SevenNet-l3i5 (machine-learned potential) gives CoNi2Sn2S2 in C2/m a volume of 16.4 Å3/atom. PET-MAD-S 1.6+D3(BJ) (machine-learned potential) gives rock-salt potassium fluoride a volume of 18.5 Å3/atom. When KF (Fm-3m) is measured, the volume is 19.11 Å³/atom (diffraction). MACE-MPA-0 (machine-learned potential) gives In3PAsSb in P3m1 a volume of 30.7 Å3/atom. PBE predicts that Nb (niobium) has a volume of 18.0 Å3/atom. Measurements on it find a volume of 18.07 Å³/atom (diffraction).